KBi2CuS4 (Cmc21): theory against experiment

Volume. Calculations give 24.96 Å³/atom with r2SCANh, 24.16 Å³/atom with r2SCAN+rVV10, 24.06 Å³/atom with r2SCAN+D3, 25.58 Å³/atom with DFT-PBE, 23.88 Å³/atom with DFT-PBEsol and 24.9 Å³/atom with DFT-r2SCAN. In the lab it is 24.71 Å³/atom (diffraction).